Simulation summary

* TaPtS₄ in P2/m: optB88-vdW formation energy per atom -0.81 eV per atom
* Ga3AlN4 in P3m1: PBE+D3 theoretical minimum direct band gap 2.260 eV [expt.: Ga3AlN4 (alloy, P63mc): band gap 3.95 eV (film, 106 nm, 300 K, spectroscopic ellipsometry)]
* L12 ScAl3 in Pm-3m: PBE DOS within ~0.2 eV of EF 0.328 states/eV per atom, average electron speed at the Fermi level 7.162 10⁵ m/s
* BiInTe3, sheet: LDA cell length a 4.243 Å, lattice constant b 7.335 Å, nearest-neighbor distance averaged over all atoms 2.941 Å, out-of-plane distance between the outermost atoms 7.283 Å